HSE06 hybrid DFT gives FLuO3Se(010) surface in P21/m, monoclinic (3.4 Å film) a theoretical band gap of 5.09 eV. PBEsol+D3(BJ) gives Ga3NP2(100) surface in I-4m2, tetragonal (5.5 Å film) (remark: doubtful: the gap is so narrow that the bands may be crossed or inverted) a theoretical smallest direct gap of 0.367 eV. HISS gives Cl3Li2Tl in Immm, orthorhombic a theoretical smallest direct gap of 5.300 eV. HSE06 hybrid DFT predicts that neutral antisite antimony on the zirconium sublattice (site 1 of 2) in Pt4Sb4Zr3 in I-42m, tetragonal (33-atom cell) has a theoretical widest gap near the Fermi level of 0.636 eV and a theoretical gap between filled and empty levels of 0.000 eV. r2SCAN+rVV10 gives Cl3LiMn in R-3, rhombohedral an energy of formation of -1.86 eV/atom. r2SCAN-L gives the (10-10) surface of Ca2Cu4SiGe in P-3m1 (10.6 Å film) a theoretical band gap of 0.00 eV. r2SCAN meta-GGA predicts that Bi substituting for Ge (site 1 of 2) in Ag4CdGe2S7 in Cc (1 in 4) has a lattice constant a of 18.13 Å, a lattice constant b of 6.856 Å, a lattice constant c of 10.52 Å, a mean distance from the doped site to its 4 nearest neighbours of 2.655 Å and a change in volume per atom of 2.812 %. MACE-MPA-0 (machine-learned potential) predicts that Sc6N5 in C2/m has a volume of 12.7 Å³/atom. AM05 predicts that Ca substituting for La (4-fold site) in La3NbO7 in Cmcm (16.7% Ca) has a net spin moment of the cell of 0.998 μB and a largest spin moment on one atom of 0.113 μB. HSE06 hybrid DFT predicts that Sb2Zn(001) surface in P21/c, monoclinic (8.6 Å film) has a surface energy of 0.43 J/m2. DFT-LDA gives the (0001) surface of Fe2O3 in R-3c (6.6 Å film) a work function of 4.59 eV. As measured, the (0001) surface of Fe2O3 (R-3c) has a work function of 5.4 eV (α, single crystal, (0001) face, polished and annealed). DFT (PBEsol) gives the (010) surface of AuSn3Sb in P21/c (4.5 Å film) (remark: doubtful) a density of states within about 0.2 eV of the Fermi level of 0.231 states/eV per atom. optPBE-vdW predicts that rock-salt indium monoarsenide in Fm-3m, cubic (remark: doubtful) has a density of states within about 0.4 eV of the Fermi level of 0.452 states/eV per atom. DFT-LDA gives As4Cu2Mg2Sr3 in P-3m1, trigonal (remark: doubtful: it includes the strain energy of another functional's geometry) an energy of formation of -0.89 eV/atom. DD-r2SCANH gives CdO6Sn2Zn in R32, rhombohedral an onset of strong absorption (10 per μm) of 4.559 eV, a reflectance at 589 nm of 10.29 %, a refractive index at 589 nm of 1.945, an extinction coefficient at 589 nm of 0.000, a refractive index at 193 nm of 2.111 and an extinction coefficient at 193 nm of 0.351. MS0 predicts that CuIn4Pt2 in R-3m, rhombohedral has a density of states within about 0.2 eV of the Fermi level of 0.435 states/eV per atom. PBE0-1/3 predicts that a neutral vacant bromine site (site 4 of 7) in Bi2Br7Cs in P-1, triclinic (40-atom cell) (remark: doubtful) has a theoretical widest gap near the Fermi level of 2.535 eV. HSE06 hybrid DFT predicts that a neutral vacant zirconium site (site 4 of 4) in N8Ti3Zr5 in Cmm2, orthorhombic (32-atom cell, from the pure elements) (remark: doubtful: it includes the strain energy of another functional's geometry) has a defect formation energy of 2.77 eV. vdW-DF gives Al2As2Ga5N5 in Cm, monoclinic a density of states within about 0.4 eV of the Fermi level of 0.051 states/eV per atom. r2SCAN meta-GGA predicts that sigma-nickel diphosphate (remark: not the ground state) has a lattice constant a of 4.462 Å, a lattice constant b of 9.876 Å and a lattice constant c of 5.200 Å. Experimentally, it has a = 4.475, c = 5.212 Å (diffraction, on the paper's own axes). r2SCAN meta-GGA gives RuV8(110) surface in I4/mmm, tetragonal (12.6 Å film) a surface energy of 2.95 J/m2. rMS-RPBEl predicts that BaCuIrNi in R3m, rhombohedral has a density of states within about 0.2 eV of the Fermi level of 0.597 states/eV per atom and a mean Fermi velocity of 2.786 10⁵ m/s. PBEsol+DMFT predicts that MgNi2Zr(110) surface in Fm-3m, cubic (4.4 Å film) has a largest lasting moment of a d shell in the paramagnet of 0.048 μB, a largest instantaneous moment of a d shell of 0.985 μB and a mass enhancement of the quasiparticles of 1.125. mTASK gives F3PdTl in Pm-3m, cubic a density of states within about 0.4 eV of the Fermi level of 0.257 states/eV per atom.